Calculated properties

When beta-NiZn (Pm-3m) is calculated with DFT (PBEsol), the V/N is 11.4 Å³/atom. Experiment gives it a volume of 12.30 Å³/atom (diffraction).

When tetragonal ScNi<sub>2</sub>Si<sub>2</sub> (I4/mmm) is calculated with PW91, the near-Fermi-level density of states (DOS, window half-width ≈ 0.2 eV) is 0.689 states/eV per atom.

When monoclinic CoTiNi<sub>2</sub>Ge<sub>4</sub> (Pm) is calculated with DFT (PBEsol), the lattice constant a is 5.463 angstrom, the length of lattice vector b is 3.584 angstrom, the unit-cell edge length c is 5.735 angstrom, the volumetric mass density is 7.614 g/cc, the average nearest-neighbor distance is 2.378 angstrom and the conventional unit cell angle β is 90.83 deg.

We ran r2SCAN meta-GGA on cubic Pb<sub>3</sub>SiO (Pm-3m) (remark: doubtful) and found that its near-Fermi-level density of states (DOS, window half-width ≈ 0.2 eV) is 0.196 states/eV per atom.

When orthorhombic ordered Ta<sub>0.5</sub>Nb<sub>0.5</sub>As<sub>0.5</sub>P<sub>0.5</sub> (Imm2) (biaxial ε<sub>∥</sub> = -1.2%, (010) plane) is calculated with PET-OMAD-S (machine-learned potential), the V/N is 16.1 Å³/atom.

When orthorhombic ordered W<sub>0.75</sub>Mo<sub>0.25</sub>S<sub>2</sub> (Imm2) (biaxial ε<sub>∥</sub> = +2%, (010) plane) is calculated with DFT (PBE), the hole conductivity effective mass (directional harmonic mean) is 0.594 m_e.

When monoclinic TaTi<sub>3</sub>Si<sub>3</sub>Ge (Pm) is calculated with PET-OMAD-S (machine-learned potential), the V/N is 14.9 Å³/atom.

When trigonal ordered SnS<sub>0.5</sub>Se<sub>1.5</sub> (P3m1) (biaxial ε<sub>∥</sub> = -0.75%, (0001) plane) is calculated with mBJ (remark: doubtful), the hole conductivity effective mass (directional harmonic mean) is 0.647 m_e.

We ran DFT (PBE) on rhombohedral EuSrSeTe (R3m) (-4.5% strain applied along the [0001] axis) and found that its lattice constant a is 4.592 angstrom, its unit-cell edge length c is 21.33 angstrom, its volumetric mass density is 5.708 g/cc, its average nearest-neighbor distance is 3.147 angstrom, its shortest Sr–neighbor distance in the first coordination shell is 3.156 angstrom and its distance from strontium to the furthest atom in its first coordination sphere is 3.285 angstrom.

When rhombohedral ordered MgZr<sub>0.5</sub>Ti<sub>0.5</sub>S<sub>3</sub> (R3) is calculated with PET-OMAD-S (machine-learned potential), the VRH shear modulus G is 30.62 GPa, the E<sub>Hill</sub> is 80.84 GPa, the elastic stiffness coefficient c<sub>11</sub> is 117.1 GPa, the elastic stiffness coefficient c<sub>12</sub> is 58.87 GPa, the elastic stiffness coefficient c<sub>13</sub> is 52.43 GPa and the elastic stiffness coefficient c<sub>33</sub> is 113.4 GPa.

When orthorhombic ordered Cs<sub>0.75</sub>Rb<sub>0.25</sub>F (Cmmm) is calculated with PBE0@PBE, the theoretical direct gap E<sub>g</sub>,dir is 8.003 eV.

When RbH8GaN4 (P4/n) is calculated with DFT (PBEsol) (remark: doubtful), the hole conductivity effective mass (directional harmonic mean) is 3.008 m_e.

We ran GW (G₀W₀@PBE) on rhombohedral ordered PbHf<sub>0.5</sub>Zr<sub>0.5</sub>O<sub>3</sub> (R3m) and found that its theoretical direct gap E<sub>g</sub>,dir is 3.684 eV.

We ran DFT-LDA on a freestanding sheet of ordered WS<sub>1.5</sub>Se<sub>0.5</sub> (uniaxially strained by -1.5% along a shortest lattice vector) (remark: doubtful) and found that its electron band mass is 0.55 m_e.

We ran DFT (PBEsol) on Ce3TaO6Cl3 (P63/m) and found that its lattice constant a is 9.162 angstrom, its unit-cell edge length c is 5.337 angstrom, its volumetric mass density is 6.880 g/cc, its average nearest-neighbor distance is 2.287 angstrom, its shortest Ce–neighbor distance in the first coordination shell is 2.321 angstrom and its distance from cerium to the furthest atom in its first coordination sphere is 2.572 angstrom. Measurements on it find a = 9.317, c = 5.356 Å (diffraction).

When monoclinic Hf<sub>2</sub>ZrGeO<sub>8</sub> (P2) is calculated with DFT (PBEsol), the electron band mass is 1.05 m_e.

We ran DFT (PBE) on hexagonal ReO<sub>3</sub> (P6<sub>3</sub>22) (+3% equibiaxial strain in (0001), other strain components zero) and found that its lowest optical-branch frequency at the BZ center (negative for an imaginary mode) is 205.0 1/cm.

We ran PET-OMat-S (machine-learned potential) on tetragonal CaAl<sub>2</sub>Si<sub>2</sub> (P4mm) and found that its elastic stiffness coefficient c<sub>11</sub> is 81.05 GPa, its elastic stiffness coefficient c<sub>12</sub> is 28.42 GPa, its elastic stiffness coefficient c<sub>13</sub> is 29.13 GPa, its elastic stiffness coefficient c<sub>33</sub> is 70.88 GPa and its elastic stiffness coefficient c<sub>44</sub> is -11.00 GPa.

We ran DFT (PBE) on HfTi7Si8 (Pm) (-2.4% uniaxial strain along [100], other dimensions held) and found that its theoretical electronic band gap is 0.00 eV.

We ran DFT (PBE) on rhombohedral Ca<sub>2</sub>SiCO<sub>6</sub> (R32) (biaxial ε<sub>∥</sub> = +1.2%, (0001) plane) and found that its energy relative to the unstrained structure is 1.590 meV per atom and its mean in-plane stress σ<sub>∥</sub> (positive = tensile) is 1.731 GPa.

We ran DFT (PBEsol) on monoclinic ordered Ge<sub>0.25</sub>Sn<sub>0.75</sub>O<sub>2</sub> (P2/m) and found that its hole conductivity effective mass (directional harmonic mean) is 1.428 m_e.

We ran mBJ on trigonal AlBN<sub>2</sub> (P3m1) (-1.2% strain applied along the [0001] axis) and found that its theoretical electronic band gap is 5.82 eV.

We ran DFT (PBEsol) on hexagonal WSi<sub>2</sub> (P6<sub>2</sub>22) and found that its V/N is 13.4 Å³/atom. Experimentally, WSi2 (I4/mmm) has a volume of 13.48 Å³/atom (diffraction).

When ZnCdGeSiO6 (R3) is calculated with WC, the electron band mass is 0.25 m_e.

We ran DFT (PBE) on tetragonal Al<sub>2</sub>Cu (P4/mmm) (remark: doubtful: it includes the strain energy of another functional's geometry) and found that its formation enthalpy is -0.03 eV atom⁻¹. As measured, Al2Cu (I4/mcm) has a formation enthalpy of -9.75 kcal/mol, or -0.141 eV/atom (298 K).

When YGa3Al4N8 (Cm) is calculated with MACE-MPA-0 (machine-learned potential), the lowest optical-branch frequency at the BZ center (negative for an imaginary mode) is 69.62 1/cm.

When orthorhombic Al<sub>3</sub>BP<sub>2</sub>As<sub>2</sub> (Pmm2) is calculated with revPBE+D3, the electron band mass is 0.37 m_e.

We ran r2SCAN meta-GGA on tetragonal Pb<sub>3</sub>Zr<sub>2</sub>O<sub>7</sub> (I4/mmm) (remark: doubtful: the result may have an error that comes from the set-up or the analysis) and found that its average distance from the Pb site to its first coordination shell is 2.836 angstrom.

We ran DFT (PBEsol) on α-Si<sub>3</sub>N<sub>4</sub> (biaxial ε<sub>∥</sub> = +1%, (0001) plane) and found that its theoretical electronic band gap is 4.32 eV. Experimentally, unstrained Si3N4 (P31c) has an optical gap of 5.6 eV (powder, diffuse reflectance edge).

When orthorhombic WMo<sub>2</sub>Al (Ama2) (+1.2% strain applied along the [001] axis) is calculated with r2SCAN meta-GGA, the near-Fermi-level density of states (DOS, window half-width ≈ 0.2 eV) is 0.429 states/eV per atom, the energy relative to the unstrained structure is 2.022 meV per atom and the uniaxial tensile stress (negative in compression) is 3.659 GPa.

When Ag5Cl3Br2 (Immm) is calculated with GFN1-xTB (tight binding), the hole conductivity effective mass (directional harmonic mean) is 1.056 m_e.

We ran PET-MAD-S 1.6 (machine-learned potential) on ZrNb3N4 (R-3m) and found that its formation enthalpy is -1.33 eV atom⁻¹.